Simulation summary

In experiments on NaBr (NaCl structure, Fm-3m), the band gap is 7.5 eV (approximate value). r²SCAN predicts that hexagonal NaBr (sodium bromide) [#194] (initial space group P-62m) has a computed band-gap energy of 4.35 eV.
r²SCAN predicts that In2Al4As4BiP [P3m1] (at 3 GPa) has a DOS within ~0.4 eV of EF of 0.120 states/eV per atom.
LDA gives ZrTi2NbSi8 [Amm2] (remark: doubtful: it includes the strain energy of another functional's geometry) a formation energy of -0.64 eV atom⁻¹.
When YTaO4 (C2/c) is measured, the band gap is 5.0 eV (transmittance). GGA-PBEsol predicts that tetragonal YTaO4 (yttrium tantalate) [#115] has a computed min. direct gap of 2.786 eV.
GGA-PBE gives trigonal Na2CoNiO4 [#164] a DOS within ~0.2 eV of EF of 0.382 states/eV per atom, a spin polarization P close to the Fermi level of 77.60 % and a highest spin magnetic moment among all atomic sites of 0.773 Bohr magnetons.
In the lab, unstrained SnBi4Te7 (trigonal, P-3m1) shows a = 4.404 Å. rev-vdW-DF2 predicts that trigonal SnBi4Te7 [#164] ((0001) in-plane biaxial strain of -0.75%) has an a-axis lattice constant of 4.405 Å, a unit cell dimension c of 24.33 Å, a mass density of 7.504 g cm⁻³, a mean nearest-neighbour (NN) spacing of 3.118 Å, a smallest first-neighbour distance of bismuth of 3.080 Å and a longest Bi bond length in the first coordination shell of 3.276 Å.
MACE-MPA-0+D3(BJ) (machine-learned potential) predicts that Cu2GaBS4 [I-4] has an elastic modulus C44 of 52.60 GPa, a polycrystalline Poisson's ratio ν (Hill average) of 0.322, a polycrystalline longitudinal elastic wave velocity vl of 5.914 km/s, an isotropic aggregate VS of 3.028 km/s and a θD from the mean sound velocity of 400.8 K.
LAK gives rhombohedral BaB2SnO6 [#148] a V/N of 13.1 Å³ per atom.
SevenNet-0 (machine-learned potential) gives tetragonal TaSbS5 [#107] a V/N of 35.1 Å³ per atom.
CHGNet 0.3.0 (machine-learned potential) gives Pb2SeS [P4/mmm] (+1.6% uniaxial strain along [001]) an E(ε) − E(0) of 0.269 meV/atom and a uniaxial tensile stress (negative in compression) of 0.152 GPa.
PET-MAD-S 1.6 (machine-learned potential) gives a two-dimensional crystal of ZrAsBr a lowest optical-branch frequency at the BZ center (negative for an imaginary mode) of 92.89 cm^-1.
PBE+D3(BJ) gives orthorhombic LiAuO [#70] a me* of 0.11 mₑ.
PBE+D3(BJ) gives trigonal CdHgZnS3 [#156] a V/N of 23.4 Å³ per atom.
LDA predicts that Sc2Ta2Al3 [P6/mmm] (-1% biaxial strain in the (0001) plane) has a DOS within ~0.2 eV of EF of 0.590 states/eV per atom.
In experiments on ZnS (P63mc), the band gap is 3.84 eV (6H). HSE06@PBE gives 6H-zinc sulphide [#186] a computed band-gap energy of 3.57 eV.
GGA-PBEsol predicts that tetragonal Sr2RuSnO6 [#87] (external pressure of 2.5 GPa) has a DOS within ~0.2 eV of EF of 0.494 states/eV per atom and a spin polarization P close to the Fermi level of -99.58 %.
EAM (force field) gives TiAg3 [Pm-3m] a lowest optical-branch frequency at the BZ center (negative for an imaginary mode) of 114.8 cm^-1.
GGA-PBEsol predicts that orthorhombic Sn2GePb [#25] (sheared by +2.4% between the [010] and [001] axes) has a mean nearest-neighbour (NN) spacing of 2.736 Å, a smallest first-neighbour distance of tin of 2.696 Å and a longest Sn bond length in the first coordination shell of 2.875 Å.
optB86b-vdW predicts that spinel germanium nitride (remark: doubtful: it includes the strain energy of another functional's geometry) has a relative energy vs. the I-43d polymorph of 14.44 meV/atom.
MACE-MPA-0 (machine-learned potential) predicts that cubic Ba2NdPaO6 [#225] (remark: without LO-TO splitting) has a maximum zone-center phonon frequency (no LO-TO splitting) of 739 cm^-1.
r²SCAN gives M'-lutetium tantalate a hole eff. mass (directional harmonic avg.) of 2.005 mₑ.
optB86b-vdW predicts that LaYAl2O6 [I-42m] (-1.5% uniaxial strain along [001]) has a computed min. direct gap of 3.826 eV.
r2SCAN+D3(BJ) gives Mo2VReS8 [Pmm2] (+1.2% biaxial strain in the (010) plane) an a-axis lattice constant of 3.222 Å, a length of lattice vector b of 11.85 Å, a unit cell dimension c of 5.554 Å, a mass density of 5.368 g cm⁻³, a mean nearest-neighbour (NN) spacing of 2.374 Å and a smallest first-neighbour distance of molybdenum of 2.392 Å.
When Al0.5Ga0.5N (alloy, P63mc) is measured, the electronic permittivity is 4.4 (film, in the basal plane, infrared ellipsometry). GGA-PBE gives CuAu-ordered GaAlN2 [P-4m2] a lowest optical-branch frequency at the BZ center (negative for an imaginary mode) of 249.9 cm^-1, an average high-frequency dielectric constant of 5.225, a directionally averaged long-wavelength refractive index of 2.286 and a birefringence (ne − no) of -0.004.